ScIn2N3 (space group P-3m1, No. 164); DFT (r2SCAN); cell parameter a: 3.275 Å; c-axis lattice parameter: 7.924 Å; density: 7.143 g/cm3; mean nearest-neighbor separation: 2.295 Å; shortest bond length from Sc to its first coordination sphere: 2.265 Å; distance from Sc to its farthest first-shell neighbor: 2.265 Å
BaCaN4 (space group C2), -2% biaxial strain in the (001) plane; DFT (r2SCAN); distance from Ca to its farthest first-shell neighbor: 2.800 Å; out-of-plane strain normal to (001): 1.929 %
hcp Al, uniaxial strain ε = +0.8% along [0001]; DFT (LDA); average volume per atom: 16.0 Å^3/atom [observed: unstrained Al (Fm-3m): volume = 16.60 Å³/atom (diffraction)]
Ba3SrNb2O9 (space group P-3m1, No. 164), under biaxial strain of +1.2% in the (0001) plane; DFT (r2SCAN) (remark: without LO-TO splitting); maximum zone-center phonon frequency (no LO-TO splitting): 824 cm-1
rock-salt BaO (space group Fm-3m); DFT (LDA); bulk modulus B0: 86 GPa [observed: bulk modulus = 72 GPa (powder)]
ordered SnS0.25Te0.75 (space group R-3m, No. 166), uniaxial strain ε = +1% along [11-20]; DFT-PBEsol; softest optical mode frequency at q = 0 (negative if unstable): -29.97 cm-1
Ca2CdIBr5 (space group Cm, No. 8), uniaxial strain ε = +1.2% along [010]; PET-OMAD-S+D3(BJ) (machine-learned potential); E(ε) − E(0): 0.475 meV/atom; σ (uniaxial, tension positive): 0.423 GPa
ordered Cd0.75Hg0.25Se (space group Pm-3m, No. 221); DFT-PBEsol (remark: doubtful: the cell and its end members may not have kept one structure); energy of mixing ΔE_mix (reference states: CdSe and HgSe, both in space group Fm-3m): 1.710 meV/atom
La3Ga (space group I4/mmm); DFT (r2SCAN); formation energy: -0.30 eV atom⁻¹
ZnSc2SSe3 (space group P1); PET-OMat-S (machine-learned potential); average volume per atom: 27.9 Å^3/atom
scheelite-type LuVO4 (space group I4_1/a, No. 88), under 20 GPa; HSE12s; computed band gap Eg: 4.83 eV [observed: LuVO4 (I41/amd) at ambient pressure: band gap = 3.8 eV (single crystal)]
scheelite-type BiAsO4, under biaxial strain of -0.5% in the (110) plane; HSE06+BSE; refractive index at 589 nm including excitonic effects: 2.433 [observed: unstrained BiAsO4 (tetrarooseveltite, scheelite type, I41/a): refractive index = 2.2 (at 589 nm, mean index)]